PET-MAD-S 1.6 (machine-learned potential) predicts that Cu3Au-type HfRh<sub>3</sub> (at 8 GPa) has a volume per atom of 14 Å^3/atom. Experimentally, HfRh3 (Pm-3m) at ambient pressure has a volume of 14.96 Å³/atom (diffraction). DFT (PBEsol) gives Pd<sub>2</sub>Ni<sub>2</sub>SiGe<sub>3</sub> (No. 6) (biaxial ε<sub>∥</sub> = -3%, (001) plane) a volume per atom of 14 Å^3/atom. PET-MAD-S 1.6 (machine-learned potential) predicts that Li<sub>4</sub>Br<sub>3</sub>Cl (No. 221) has a volume per atom of 20 Å^3/atom. MACE-MPA-0 (machine-learned potential) predicts that TiCSi<sub>2</sub>O<sub>8</sub> (No. 5) has a volume per atom of 13 Å^3/atom. MACE-MPA-0 (machine-learned potential) gives Hf<sub>3</sub>ZrO<sub>8</sub> (No. 121) (+2% strain applied along the [001] axis) a volume per atom of 12 Å^3/atom. DFT (PBEsol) gives Nb<sub>3</sub>WO<sub>8</sub> (No. 65) (at 3 GPa) a volume per atom of 11 Å^3/atom. r2SCAN meta-GGA predicts that GeSiO<sub>4</sub> (No. 5) (+3% strain applied along the [001] axis) has a volume per atom of 17 Å^3/atom. SevenNet-l3i5 (machine-learned potential) predicts that TaNbCo6 (P-6m2) has a volume per atom of 12 Å^3/atom. PBE+U predicts that KFeHfF<sub>7</sub> (No. 63) has a volume per atom of 15 Å^3/atom. DFT (PBEsol) gives gamma′-TiCo<sub>3</sub> a volume per atom of 11 Å^3/atom. Measurements on it find a volume of 11.80 Å³/atom (diffraction). DFT (PBEsol) predicts that Cs<sub>2</sub>LiInI<sub>6</sub> (No. 123) (at 1 GPa) has a volume per atom of 39 Å^3/atom. PET-MAD-S 1.6 (machine-learned potential) gives AuGaSe<sub>2</sub> (No. 156) a volume per atom of 25 Å^3/atom. r2SCAN meta-GGA gives K<sub>3</sub>SbCl<sub>6</sub> (No. 225) a volume per atom of 34 Å^3/atom. DFT (PBE) predicts that CdIn<sub>2</sub>GeO<sub>6</sub> (No. 187) (at 16 GPa) has a volume per atom of 12 Å^3/atom. SevenNet-l3i5 (machine-learned potential) gives NaLi<sub>2</sub>F<sub>3</sub> (No. 139) (+2% strain applied along the [001] axis) a volume per atom of 10 Å^3/atom. DFT (PBE) gives ScMn5Sn2C2 (I4/mmm) a volume per atom of 14 Å^3/atom.